DFT results

GeInSbSe (P3m1) by PBEsol+D3(BJ) (remark: doubtful: it relaxed to a cell whose proportions differ from the given one's by over 8%) => V/N 26.9 Å^3/atom
MgLaScZrO (Pmmm) by hybrid DFT (HSE06) => V/N 20.7 Å^3/atom
InTe (Fm-3m), -1.2% biaxial strain in the (111) plane by DFT (r2SCAN) => V/N 29.9 Å^3/atom; vs measured: unstrained InTe (Fm-3m): volume 29.22 Å³/atom (diffraction)
tetragonal scandium gallium aluminum nitride ScGaAlN3 (I4mm, #107), under 2.5 GPa pressure by DFT (LDA) => V/N 9.4 Å^3/atom
monoclinic yttrium indium gallium phosphide Y6In2GaP3 (C2/m, #12) by DFT (r2SCAN) => V/N 25.7 Å^3/atom
tetragonal zirconium titanium platinum oxide ZrTi2PtO (I4/mcm, #140) by SevenNet-l3i5 (machine-learned potential) => V/N 15.0 Å^3/atom
tetragonal W-Ru compound WRu3 (I4/mmm, #139) by DFT (r2SCAN) => V/N 14.1 Å^3/atom
tetragonal Mo-W-Pt compound MoWPt8 (P4/m, #83) by MACE-MPA-0 (machine-learned potential) => V/N 15.5 Å^3/atom
rhombohedral SrSb2Sc2O7 (R32, #155) by DFT (PBEsol) => V/N 18.2 Å^3/atom
rhombohedral Hg3ZnSTe3 (R3m, #160), biaxial ε∥ = +2.4%, (11-20) plane by hybrid DFT (HSE06) => V/N 32.0 Å^3/atom
tetragonal Ag2CuAsS4 (I-42m, #121) by SCAN+rVV10 => V/N 20.5 Å^3/atom
monoclinic lithium selenide LiSe8 (C2/m, #12) by BEEF-vdW => V/N 27.7 Å^3/atom
tetragonal sodium zinc aluminum sulfide NaZn2AlS4 (I-42m, #121) by hybrid DFT (HSE06) => V/N 21.3 Å^3/atom
tetragonal strontium calcium silicide SrCaSi (P4_2/mmc, #131) by DFT (PBEsol) => V/N 32.8 Å^3/atom; vs measured: SrCaSi (Pnma): volume 30.63 Å³/atom (diffraction)
rhombohedral vanadium sulfide V2S3 (R-3c, #167), under 6 GPa pressure by PET-MAD-S 1.6 (machine-learned potential) => V/N 14.9 Å^3/atom
orthorhombic Sr-Ni-In-Sn compound Sr2Ni2InSn5 (Amm2, #38) by MACE-MPA-0 (machine-learned potential) => V/N 25.1 Å^3/atom